Calculated properties

As measured, unstrained ZnS (P63mc) has a hole mass of 0.49 m_e (in the basal plane, top). GLLB-SC predicts that wurtzite ZnS (space group P63mc) (+3% uniaxial strain along [1-100]) has a m$_h$* (harmonic average over directions) of 0.550 mₑ.

DFT-PBEsol predicts that Hf$_3$O$_8$Si (space group No. 12) has a m$_h$* (harmonic average over directions) of 2.456 mₑ.

SCAN predicts that Bi2ScAlO6 (space group P4/mmm) (remark: doubtful) has a m$_h$* (harmonic average over directions) of 1.448 mₑ.

DFT-PBEsol gives AuC$_4$IrRb$_4$ (space group No. 164) (remark: doubtful) a m$_h$* (harmonic average over directions) of 0.541 mₑ.

r2SCAN+rVV10 predicts that AlBInN$_3$ (space group No. 156) has a m$_h$* (harmonic average over directions) of 0.580 mₑ.

DFT-r2SCAN predicts that O$_6$SiSnZn$_2$ (space group No. 146) (remark: doubtful) has a m$_h$* (harmonic average over directions) of 2.110 mₑ.

DFT-PBEsol predicts that T-YTaO4 (space group I41/a) (remark: doubtful) has a m$_h$* (harmonic average over directions) of 1.921 mₑ.

DFT-PBE gives Ge$_2$O$_8$SiSn (space group No. 47) (uniaxial strain ∥ [010]: +2%, transverse dimensions constant) a m$_h$* (harmonic average over directions) of 1.550 mₑ, a strain energy of 5.002 meV/atom and a σ$_{uniaxial}$ (tensile > 0) of 8.261 GPa.